Task: estimate the r2SCAN+rVV10 result for TaPrNaKO5 (P4/nmm) (remark: 4f moments left out).
Answer: total magnetic moment per atom 0.0 Bohr magnetons per atom

Task: estimate the r2SCAN+U result for Co3TiO5 (C2).
Answer: total magnetic moment per atom 0.7 Bohr magnetons per atom

Q: What does DFT (PBE) give for Cs2BaAsI (P4/nmm)?
A: The total magnetic moment per atom is 0.0 Bohr magnetons per atom.

Q: What does DFT (r2SCAN) give for RhF6 (Im-3m)?
A: The total magnetic moment per atom is 0.0 Bohr magnetons per atom.

Task: estimate the DFT (r2SCAN) result for Co2Ce10Si5 (I422).
Answer: total magnetic moment per atom 0.0 Bohr magnetons per atom

Q: What does DFT (r2SCAN) give for spinel Sc2ZnO4?
A: The total magnetic moment per atom is 0.0 Bohr magnetons per atom.

Q: What does DFT (PBE) give for Pb2AgBr5 (C2/c)?
A: The total magnetic moment per atom is 0.0 Bohr magnetons per atom.

Task: estimate the DFT (r2SCAN) result for HgBi2F8 (C2/m).
Answer: total magnetic moment per atom 0.0 Bohr magnetons per atom

Task: estimate the DFT (r2SCAN) result for CrBS3 (R-3c).
Answer: total magnetic moment per atom 0.0 Bohr magnetons per atom

Q: What does r2SCAN+rVV10 give for Ga2Ni6C (Fm-3m)?
A: The total magnetic moment per atom is 0.0 Bohr magnetons per atom.

Task: estimate the r2SCAN+rVV10 result for Al2Ge2O7 (P-31m).
Answer: total magnetic moment per atom 0.0 Bohr magnetons per atom

Task: estimate the DFT (r2SCAN) result for Co20Mn3B6 (Fm-3m).
Answer: total magnetic moment per atom 1.3 Bohr magnetons per atom
Experiment gives Co20Mn3B6 (alloy, Fm-3m) a saturation moment per atom of 0.6931 μB (6 K, SQUID magnetometry).

Q: What does DFT (r2SCAN) give for Na3Mn2NiP3 (Pmmn)?
A: The total magnetic moment per atom is 0.0 Bohr magnetons per atom.

Q: What does DFT (PBE) give for KCrVF6 (F-43m)?
A: The total magnetic moment per atom is 0.0 Bohr magnetons per atom.

Q: What does r2SCAN+U+rVV10 give for Cr(OH)F2·H2O (Cc)?
A: The total magnetic moment per atom is 0.0 Bohr magnetons per atom.

Q: What does DFT (r2SCAN) give for Ta6Na2B3S6 (P-31m)?
A: The total magnetic moment per atom is 0.0 Bohr magnetons per atom.